crystal; symmetry; system; functional; remark; result; measured
TiOF (titanium(III) oxyfluoride); R-3m; -; DFT (PBEsol); -; "cell parameter a 3.447 Å; unit-cell parameter c 17.32 Å; D_calc 4.632 g/cc; mean distance to the closest neighbouring atom 2.089 Å; minimum interatomic distance 2.021 Å"; TiOF (rutile, P42/mnm): density = 4.22 g/cm³ (X-ray density, X-ray cell)
KBa3; P63/mmc; -; RPBE; -; ΔEf 0.21 eV/atom; -
alpha-zinc diphosphide (001); -; film thickness 9.2 Å; HSE06@PBE; -; theoretical lowest direct band-gap energy E_dir 2.429 eV; bulk ZnP2 (P43212): smallest direct gap = 2.46 eV (at an unstated temperature)
L12 Pd3Pt; Pm-3m; Pd_Pt (q = 0) center, cell size N_atoms = 32; DFT (PBEsol); -; DOS near EF (about ±0.4 eV) 1.563 states/eV per atom; -
Nb2Se3; P21/m; -; r²SCAN+D3(BJ)-ATM; -; DOS near EF (about ±0.2 eV) 0.455 states/eV per atom; -
SnCoO2; R-3m; Sb substituting for Sn, 1 in 7; DFT (PBE); -; DOS near EF (about ±0.4 eV) 0.333 states/eV per atom; -
Fe (iron); Fm-3m; (110)-oriented surface, film thickness 12.0 Å; DFT (r2SCAN); doubtful; E_vac − EF 4.45 eV; Fe (phase not stated): work function = 4.5 eV (single crystal, (110) face, stepped surface)
LuYO3; Cm; -; DFT (r2SCAN); -; "average electronic part of the relative permittivity 4.100; zero-frequency electronic refractive index (directional average) 2.025"; -
ordered Mg0.5Cd0.5Cl2; C2/m; two-dimensional crystal, 2L; LDA (VWN); -; theoretical lowest direct band-gap energy E_dir 3.825 eV; -
ZrSnSe4; C2/m; V_Zr (q = 0) center, cell size N_atoms = 36; r²SCAN+rVV10; -; DOS near EF (about ±0.4 eV) 0.403 states/eV per atom; -
In3AsSb2 (11-20); P3m1; film thickness 6.8 Å; DFT (PBEsol); -; ionization potential 4.72 eV; -
InGaAs2; Pmn21; (100) surface, 8.3 Å film; DFT (r2SCAN); -; "mean distance to the closest neighbouring atom 2.479 Å; height difference between the highest and lowest nuclei in the film 6.948 Å; minimum interatomic distance 2.406 Å"; -
ordered Si0.5Ge0.25Sn0.25 (11-20); P3m1; 8.1 Å thick hydrogen-passivated film; DFT (PBEsol); -; ionization potential 4.73 eV; -
CdSnS2; P4/mmm; -; DFT (PBE); -; theoretical energy gap 0.00 eV; -
HfZr2SSe5; Cm; -; PET-OMAD-S+D3(BJ) (machine-learned potential); -; bulk modulus B0 44 GPa; -
Ga4Al4N5P3; Pm; C_N center (site 3 of 5), 20% C substitution; DFT (PBE); -; theoretical energy of the lowest unoccupied state relative to the highest occupied state 0.000 eV; -
GeSiO4; Cmmm; (010) surface, 12.3 Å film; DFT (PBE); -; electron affinity 5.37 eV; -
TiO2 (titanium dioxide); -; thin film exposing the (100) face, ~9 Å thick; DFT (PBEsol); -; ionization potential 7.71 eV; -
anatase hafnium oxide; I41/amd; V_Hf (q = 0) center, hafnium-rich, 30 atoms/cell; DFT (r2SCAN); -; defect formation energy 18.94 eV; -
wurtzite indium phosphide (10-10); P63mc; film thickness 10.8 Å; DFT (r2SCAN); -; E_surf 0.63 J/m2; InP (F-43m): surface energy = 0.86 J/m² ((110) face, fracture surface energy)
RbSrCO3F; -; (11-20) film, about 8 Å thick, with S for the outermost O; DFT-LDA; -; electron affinity 2.52 eV; -
ordered In0.8Ga0.2P; R3m; -; DFT (r2SCAN); -; electron effective mass 0.10 m_e; -
SrCu2O3 (100); Cmmm; film thickness 3.9 Å; SevenNet-0 (machine-learned potential); -; E_surf 0.80 J/m2; -
BaSrZrSnO6; I4/mmm; -; DFT (PBE); doubtful: it includes the strain energy of another functional's geometry; ΔEf -2.74 eV/atom; -